FeAsSe (P21/c); mBEEF; calculated energy gap 1.1 eV; vs observed: band gap = 0.6 eV (Arrhenius slope of resistivity)
CaPtGa6 (P4/mmm); r2SCAN+SOC; DOS near E_F (about ±0.4 eV) 0.266 states/eV per atom
VW7Mo4Pd4 (I4mm); r2SCAN+SOC (remark: doubtful: the average over energy may be far from the value at the Fermi level itself, and can even change the other way); DOS near E_F (about ±0.4 eV) 0.682 states/eV per atom
Hf3S4SeTe (Cm), 2D slab, 1-layer; r2SCAN+D3(BJ); cleavage energy E_cl 0.3 J m-2
MoIr8 (I4/mmm), (100) surface plane, 12.2 Å slab; SG4; workfunction 4.7 eV
SnGeSi4 (I-4m2), (100) surface plane, H-capped slab of thickness 6.0 Å; optPBE-vdW; EA 3.6 eV
Ca2NH (R-3m), (11-20) surface plane, 7.1 Å slab; HSE; EA 1.3 eV
AlGaN2 (P3m1), (11-20) surface plane, 7.9 Å slab; HSE06@PBE; EA 3.1 eV
CaRhSb2 (R3m), bismuth-for-antimony substitution (Bi_{Sb}) (site 2 of 2), 1 out of 16; MACE-MPA-0 (machine-learned potential); substitution energy E_sub 0.4 eV
TaTi2Sn2Se10 (P3m1), neutral Se-on-Sn antisite (site 2 of 2), 45-atom cell, from the pure elements; r2SCAN+D3(BJ); E_f 1.7 eV
Ca2Ag (I4/mmm), gold-for-silver substitution (Au_{Ag}), 1 out of 9; r²SCAN; substitution energy E_sub -1.2 eV
Ti5WRu4 (P4/mmm), neutral titanium vacancy (V_{Ti}) (site 1 of 3), 40-atom supercell; r²SCAN; average outward movement of the atoms coordinating the defect site 0.007 Å; maximum host-atom displacement Δr_max 0.124 Å
Hf4NbZn5 (P4/mmm), (101) surface, 13.0 Å film; MACE-MPA-0 (machine-learned potential); surface energy σ 1.8 J m-2
HfZr2S3Se3, 2D slab; LDA; EA 5.4 eV
NbRhAl2 (P4/mmm), (110) surface plane, 4.1 Å slab; r²SCAN; DOS near E_F (about ±0.2 eV) 0.428 states/eV per atom
MgCd2S3 (P-3m1), (10-10) surface plane, 13.1 Å slab; GGA-PBEsol; EA 5.3 eV
FeAgCuO4 (Imma), neutral Fe-on-Ag antisite, 28-atom cell; GGA-PBEsol; average outward movement of the atoms coordinating the defect site -0.239 Å; maximum host-atom displacement Δr_max 0.250 Å
Hf2RhAl3 (R-3m), nickel-for-rhodium substitution (Ni_{Rh}), 1 out of 4; r²SCAN; substitution energy E_sub 1.0 eV
SrAg2GeSi (I4mm), (100) surface plane, 8.7 Å slab; vdW-DF2; DOS near E_F (about ±0.2 eV) 0.381 states/eV per atom
Ti3Ir2CuGaAl2 (Amm2), (010) surface plane, 18.6 Å slab; HSE12s; calculated energy gap 0.0 eV
Rh2O3 (Pbcn), (010) surface plane, 10.3 Å slab; r2SCAN+SOC; workfunction 5.5 eV
Nb8Rh (I4/mmm); PET-MAD-S 1.6 (machine-learned potential); bulk modulus B 136 GPa
MoRuGe, thin film exposing the (11-20) face, ca. 8 Å thick, in the ordered crystal's own setting, outermost Ru sites occupied by Pd; r²SCAN; calculated energy gap 0.0 eV
SrAgIn2Sn (I4mm), (100) surface plane, 6.9 Å slab; GGA-PBEsol; workfunction 3.8 eV
Cu2GeTe3 (Imm2), (010) surface plane, 12.6 Å slab; GGA-PBEsol; DOS near E_F (about ±0.2 eV) 0.182 states/eV per atom
NbNi8 (I4/mmm), (100) surface plane, 3.7 Å slab; GGA-PBEsol; surface energy σ 2.8 J m-2
MgGeSbAs (I2_12_12_1); LAK; calculated energy gap 1.0 eV
Rb2Cu2TiTe4 (C222), manganese-for-copper substitution (Mn_{Cu}) (site 2 of 2), 1 out of 8; MACE-MPA-0 (machine-learned potential); substitution energy E_sub 0.2 eV
RuRh3Al4 (Pmmm), neutral ruthenium antisite on the rhodium site (Ru_{Rh}) (site 1 of 2), 32-atom supercell; r2SCAN+D3(BJ)-ATM; DOS near E_F (about ±0.4 eV) 0.215 states/eV per atom
2H-SiC (P6_3mc), rhodium-for-silicon substitution (Rh_{Si}), 1 out of 36; GGA-PBEsol (remark: doubtful); total magnetization of the cell 1 μB; maximum spin magnetic moment on a single atom 0.283 μB
InGa6AsSb6 (P1), neutral gallium vacancy (V_{Ga}) (site 3 of 6), 42 atoms per supercell, pure elements as reference; r²SCAN; E_f 2.6 eV
CrPS3Te (C2/m); HISS; net magnetic moment μ 0.5 μ_B/atom